Calculated properties

PET-OMAD-S (machine-learned potential) predicts that the (110) surface of CV2 (space group Pbcn) (10.6 Å film) has a surface energy σ of 3.0 J/m².
GGA-PBEsol predicts that a Hf-on-Ta substitution in tantalum dioxyfluoride (space group Imma) (1 in every 8 substituted) (remark: doubtful) has a cell spin magnetic moment of 0.333 Bohr magnetons and a largest atomic spin magnetic moment of 0.032 Bohr magnetons.
SevenNet-0 (machine-learned potential) predicts that a Pd-on-Hf substitution in zircon-type hafnium silicate (1 in every 8 substituted) (remark: doubtful) has an energy of substitution of 12.0 eV.
GGA-PBEsol gives a (010)-oriented surface of CN (space group Pnnm) (15.8 Å thick) a surface energy σ of 2.1 J/m².
DFT-LDA gives ordered Hf2Sn0.5Ge0.5 (space group P4/mcc) a density of states within about 0.4 eV of the Fermi energy of 0.517 states/eV per atom.
r2SCAN+SOC predicts that a neutral Ge vacancy (site 2 of 5) in Ge5Si2C (space group Cm) (32 atoms per supercell) has a density of states within about 0.4 eV of the Fermi energy of 0.161 states/eV per atom.
MACE-MPA-0 (machine-learned potential) gives a (111)-oriented surface of Sc2Rh6B (space group Fm-3m) (9.1 Å thick) a surface energy σ of 2.0 J/m².
r2SCAN+rVV10 gives the (100) surface of ScRuCoP2 (space group I-4m2) (5.7 Å film) a vacuum work function of 4.5 eV.
HSE predicts that Ti3VZnAlC2 (space group Cm) has a calculated band-gap energy of 0.0 eV.
r²SCAN gives a Cd-on-Si substitution in Nb3Si2 (space group P4/mbm) (1 in every 12 substituted) a density of states within about 0.4 eV of the Fermi energy of 0.502 states/eV per atom.
HSE predicts that a (100)-oriented surface of CoGa2 (space group I4/mmm) (7.9 Å thick) has a vacuum work function of 4.5 eV.
r²SCAN predicts that Hf3In4 (space group P4/mbm) has a density of states within about 0.4 eV of the Fermi energy of 0.619 states/eV per atom.
GAM gives SrPtZn (space group P4/nmm) (remark: doubtful: it includes the strain energy of another functional's geometry) a ΔHf of -0.3 eV per atom.
HSE06+D3 predicts that LiH3SO (space group C2/m) has a mass density of 1.405 g cm⁻³, a nearest-neighbor distance averaged over all atoms of 1.334 Å, a lattice parameter along the a axis of 7.750 Å, a b-axis length of 9.352 Å, a cell length c of 4.055 Å and a cell angle beta (conventional cell) of 111.0 °.
GGA-PBEsol predicts that the (100) surface of V4Mo5 (space group I4/mmm) (9.1 Å film) has a density of states within about 0.2 eV of the Fermi energy of 1.445 states/eV per atom.
HSE predicts that a N-on-S substitution (next to 2 Mo and 1 W) in a sheet of WMoS2Se2 (1 in every 12 substituted) has a calculated widest band gap in the vicinity of the Fermi level of 1.147 eV, a cell spin magnetic moment of 1 Bohr magnetons and a largest atomic spin magnetic moment of 0.274 Bohr magnetons.
HISS gives a (100)-cut slab of MgBiS2Br (ca. 13 Å thick, in the ordered crystal's own setting, outermost Bi sites occupied by In) an ionisation energy of 6.1 eV.
GGA-PBEsol gives a neutral C vacancy (site 2 of 5) in ordered Ta0.5Nb0.5C (space group P-1) (32 atoms per supercell) a density of states within about 0.4 eV of the Fermi energy of 0.349 states/eV per atom.
vdW-DF2 predicts that a Ni-on-Ir substitution in LaIrAl2 (space group R3m) (1 in every 16 substituted) (remark: doubtful: it includes the strain energy of another functional's geometry) has an energy of substitution of 1.1 eV.
HSE predicts that a (010)-oriented surface of AuCuNi3Sn2 (space group Cm) (5.9 Å thick) has a calculated band-gap energy of 0.0 eV.
r2SCAN+D3(BJ) predicts that a P-on-S substitution in MoSTe (space group Pnma) (1 in every 8 substituted) (remark: doubtful: the moment doesn't fit the electron count, so bands are partly filled on this k-mesh) has a cell spin magnetic moment of 0.778 Bohr magnetons and a largest atomic spin magnetic moment of 0.182 Bohr magnetons.
GGA-PBEsol predicts that Sc substituting for Cr in AlB2-type CrB2 (space group P6/mmm) (1 in 8) (remark: doubtful) has a density of states within about 0.4 eV of the Fermi energy of 0.606 states/eV per atom, a spin polarization ratio near the Fermi energy of 32.82 %, a cell spin magnetic moment of 5.418 Bohr magnetons and a largest atomic spin magnetic moment of 1.046 Bohr magnetons.
BEEF-vdW predicts that FeRuPd2Ni4B4 (space group Amm2) has a net magnetic moment μ of 0.2 μB/atom.
PBEsol+D3(BJ)+U predicts that EuZn2Ge2 (space group I4/mmm) has a net magnetic moment μ of 1.4 μB/atom. In the lab, it shows a saturation moment per atom of 1.32 μB (powder, in a saturating field, 2 K, magnetization at 5.5 T).
PBEsol+D3(BJ) predicts that a (10-10)-oriented surface of Ca3STe2 (space group P6_3/mmc) (11.0 Å thick) (remark: doubtful: the cells may differ in a second way, such as a distortion that only some of them made, so their differences needn't come from the stated change) has an ionisation energy of 3.8 eV.
r²SCAN gives a neutral C vacancy (site 4 of 4) in Hf6NbC7 (space group R-3m) (42 atoms per supercell) a density of states within about 0.4 eV of the Fermi energy of 0.195 states/eV per atom.
HSE predicts that a neutral Ta-on-Nb antisite defect (site 1 of 2) in TiTa3Nb2C3 (space group P3m1) (vs. pure elements, 36 atoms/cell) (remark: doubtful: it includes the strain energy of another functional's geometry) has a defect formation energy of -0.2 eV.
HSE predicts that Ga3Al5As4Sb4 (space group P1) has a calculated widest band gap in the vicinity of the Fermi level of 0.505 eV and a calculated highest occupied to lowest unoccupied eigenvalue gap of 0.505 eV.
DFT-LDA gives a (100)-cut slab of Y8Ti (around 10 Å thick, {110} surface in the parent cubic setting, substitutional Sc on the outermost Y sites) a vacuum work function of 3.4 eV.
r²SCAN predicts that the (010) surface of MnFe3Co (space group Imm2) (5.2 Å film) (remark: doubtful: the result may owe much to the strain of another method's geometry) has a net magnetic moment μ of 2.8 μB/atom.
GGA-PBEsol gives a (010)-oriented surface of Ti5FeN6 (space group C2/m) (8.9 Å thick) (remark: not the ground state) a vacuum work function of 3.5 eV.
GGA-PBEsol gives a neutral Zr-on-vanadium antisite defect in VZrCN (space group R-3m) (32 atoms per supercell) a density of states within about 0.4 eV of the Fermi energy of 0.396 states/eV per atom.